Simulation summary

| Compound | Symmetry | Case | experiment | Method | Remark | Volume [Å³ per atom] |
|---|---|---|---|---|---|---|
| Cr3Sr2As2O2 | I-4m2 | - | - | HISS | - | 17.6 |
| Sc4OSe3 | Cmmm | - | - | PBEsol | - | 17.5 |
| InAl3N2As2 | P3m1 | at 5 GPa | - | HISS | - | 16.5 |
| Ag3TiS4 | P-43m | - | - | mBEEF | - | 27.7 |
| NiPt2Ge | Fmmm | - | - | PBEsol | - | 13.7 |
| monoclinic TaBiBa2O6 | - | uniaxial [001] strain of +2% | - | PBEsol | - | 15.6 |
| zinc-blende aluminium antimonide | - | - | volume 28.86 Å³/atom (diffraction) | HSE06 | - | 29.3 |
| AgCs2Cl | Cmcm | - | - | r2SCAN+rVV10 | - | 42.6 |
| Zn4WTi | P4/mmm | - | - | r2SCAN+SOC | - | 14.5 |
| ordered Zr0.5Hf0.5V2 | F-43m | - | - | rev-vdW-DF2 | - | 16.0 |
| AgBaP | P63/mmc | - | volume 25.76 Å³/atom (diffraction) | TM | - | 25.3 |
| Zn6Cd2S5Se3 | P3m1 | - | - | PBEsol | - | 21.7 |
| MoN2 | P-6m2 | at 10 GPa | - | PET-MAD-S 1.6 (machine-learned potential) | - | 9.0 |
| BiTe (bismuth monotelluride) | Fm-3m | - | volume 33.85 Å³/atom (diffraction) | PBEsol | - | 32.7 |
| Zr2Cd | P63/mmc | - | - | vdW-DF-cx | - | 21.5 |
| Zr2SSe2Te | Pm | - | - | r2SCAN+rVV10 | - | 26.9 |
| PbSi7C2Ge6 | Imm2 | uniaxial [001] strain of -0.8% | - | PBEsol | - | 18.5 |
| AlGa4N2As3 | R3m | biaxial ε_∥ = +1%, (0001) plane | - | r2SCAN | - | 18.2 |
| MgHfO3 | Cmcm | - | - | r2SCAN+D3(BJ) | - | 10.9 |
| KTlGe | P-6m2 | - | - | MACE-MPA-0 (machine-learned potential) | - | 34.9 |
| stibnite antimony(III) sulfide | - | biaxial ε_∥ = +3%, (001) plane | unstrained Sb2S3 (Pnma): volume 24.33 Å³/atom (225 K, diffraction) | r2SCAN+D3(BJ) | - | 25.5 |
| Sn9C | R3m | - | - | SevenNet-l3i5 (machine-learned potential) | - | 31.7 |
| Al2AgNi | Fm-3m | - | - | HSE06 | - | 13.9 |
| MnAuO2 | C2/m | - | - | HSE06 | not the ground state | 12.7 |
| Sn4Au2Pd | R-3m | - | - | r2SCAN+rVV10 | - | 22.6 |
| GaIn3Sb2As2 | P3m1 | - | - | r2SCAN | - | 30.4 |
| Ru2Si3 | P63/mmc | - | Ru2Si3 (P-4c2): volume 13.47 Å³/atom (diffraction) | rMS-RPBEl | - | 14.8 |
| TlPSSe2 | Immm | - | - | r2SCAN | - | 27.8 |
| ordered Ni5Sn0.5Ge0.5 | C2/m | - | - | r2SCAN | - | 11.4 |
| SnAlNaSe4 | I-4 | - | - | PBEsol | - | 28.7 |
| WTi2 | I4/mmm | biaxial ε_∥ = -1.5%, (001) plane | - | EAM (force field) | doubtful: it relaxed to a cell whose proportions differ from the given one's by over 8% | 17.0 |
| LuInSe2 | Cm | - | - | PET-OMAD-S (machine-learned potential) | - | 26.1 |